Simulation summary

With r²SCAN+U, we obtain for eskolaite (Cr2O3) a maximum magnetic moment on an individual atom of 2.40 Bohr magnetons, a Js of 0.00 T and a lowest energy among non-FM spin configurations, referenced to FM of -46 meV per magnetic atom. As measured, it has an ordered moment of 2.48 μB (for Cr, spherical neutron polarimetry).
Calculations on Bi5Ge2O12 in C2/m with DFT (r2SCAN) (remark: the magnetic order is undecided) yield a maximum magnetic moment on an individual atom of 0.14 Bohr magnetons, a Js of 0.04 T, an absolute value of the spin polarization at EF of 3 % and a lowest energy among non-FM spin configurations, referenced to FM of 1 meV per magnetic atom.
Calculations on tetragonal NaSrCl4 in I4_1/amd, tetragonal with DFT (r2SCAN) yield a maximum magnetic moment on an individual atom of 0.24 Bohr magnetons, a Js of 0.00 T, an absolute value of the spin polarization at EF of 0.00 % and a lowest energy among non-FM spin configurations, referenced to FM of -3 meV per magnetic atom.
With r²SCAN+U, we obtain for rhombohedral K2Mn2VO4(AsO4) in R3, rhombohedral a maximum magnetic moment on an individual atom of 4.21 Bohr magnetons, a Js of 0.00 T and a lowest energy among non-FM spin configurations, referenced to FM of -50 meV per magnetic atom.
Calculations on rhombohedral BaCo(SO4)2 in R-3, rhombohedral with r²SCAN+U (remark: the magnetic order is undecided) yield a maximum magnetic moment on an individual atom of 2.66 Bohr magnetons, a Js of 0.22 T and a lowest energy among non-FM spin configurations, referenced to FM of 0.0 meV per magnetic atom.
Calculations on tetragonal Fe2AlGe2 in P-4c2, tetragonal with DFT (r2SCAN) yield a maximum magnetic moment on an individual atom of 2.14 Bohr magnetons, a Js of 0.07 T and an absolute value of the spin polarization at EF of 13 %.
Calculations on monoclinic Cs3NiO3 in C2/m, monoclinic with r²SCAN+U yield a maximum magnetic moment on an individual atom of 1.84 Bohr magnetons, a Js of 0.00 T and a lowest energy among non-FM spin configurations, referenced to FM of -1 meV per magnetic atom.
With r²SCAN+U, we obtain for tetragonal Sr6PbFe4O10Br4Cl2 in P-4m2, tetragonal a maximum magnetic moment on an individual atom of 3.78 Bohr magnetons, a Js of 0.00 T and a lowest energy among non-FM spin configurations, referenced to FM of -296 meV per magnetic atom.
With r²SCAN+U, we obtain for orthorhombic Sr4Mn3O10 in Cmce, orthorhombic a maximum magnetic moment on an individual atom of 2.53 Bohr magnetons, a Js of 0.00 T and a lowest energy among non-FM spin configurations, referenced to FM of -23 meV per magnetic atom.
Calculations on tetragonal FeCo6Ni3 in P4/mmm, tetragonal with DFT (r2SCAN) yield a maximum magnetic moment on an individual atom of 2.89 Bohr magnetons, a Js of 1.71 T, an absolute value of the spin polarization at EF of 66 % and a lowest energy among non-FM spin configurations, referenced to FM of 15 meV per magnetic atom.
Calculations on trigonal Fe6Si6H in P3, trigonal with DFT (r2SCAN) yield a maximum magnetic moment on an individual atom of 1.79 Bohr magnetons, a Js of 0.44 T, an absolute value of the spin polarization at EF of 42 % and a lowest energy among non-FM spin configurations, referenced to FM of 7 meV per magnetic atom.
Calculations on AgPb2Cu2V3O12 in I41/acd with r²SCAN+U (remark: the magnetic order is undecided) yield a maximum magnetic moment on an individual atom of 0.75 Bohr magnetons, a Js of 0.09 T and a lowest energy among non-FM spin configurations, referenced to FM of 0.0 meV per magnetic atom.